First-principles data

Formula	Space group	System	lab value	Theory	Remark	Result
KNbO3	P4mm	+2% uniaxial strain along [001]	unstrained KNbO3 (P4mm): volume 12.98 Å³/atom (diffraction)	DFT (PBEsol)	-	volume 13.0 Å3/atom
trigonal elemental sulfur (S)	P3$_2$21, no. 154	-	S (orthorhombic (rhombic), Fddd): highest zone-centre phonon 473 cm⁻¹ (polycrystal, 300 K, Raman-active Ag internal mode, Raman scattering)	r²SCAN+D3(BJ)	without LO-TO splitting	highest-frequency Γ mode without LO–TO splitting 507 1/cm
tetragonal AuBaIn$_3$	I4mm, no. 107	-2% biaxial strain in the (110) plane	-	r2SCAN meta-GGA	-	volume 27.3 Å3/atom
tetragonal AuCu$_2$Se$_4$V	P-42m, no. 111	-	-	r2SCAN meta-GGA	-	average electron effective mass 1.54 mₑ
triclinic Bi$_3$O$_8$Sb	P-1, no. 2	-	-	DFT (PBEsol)	-	average electron effective mass 0.86 mₑ
tetragonal Ag$_8$Al	I4/mmm, no. 139	+1.5% biaxial strain in the (110) plane	-	r2SCAN meta-GGA	-	volume 17.2 Å3/atom
Ag2PbZrS2Se2	C2	-	-	HSE06 hybrid DFT	doubtful: it relaxed to a cell whose proportions differ from the given one's by over 8%	theoretical minimum direct energy gap 1.992 eV; hole eff. mass (directional harmonic avg.) 0.581 mₑ
CaIrO3-type magnesium metasilicate	-	-	MgSiO3 (enstatite, Pbca): band gap 8.8 eV (300 K, normal-incidence specular reflectance)	TPSSh	-	theoretical VBM–CBM gap 6.23 eV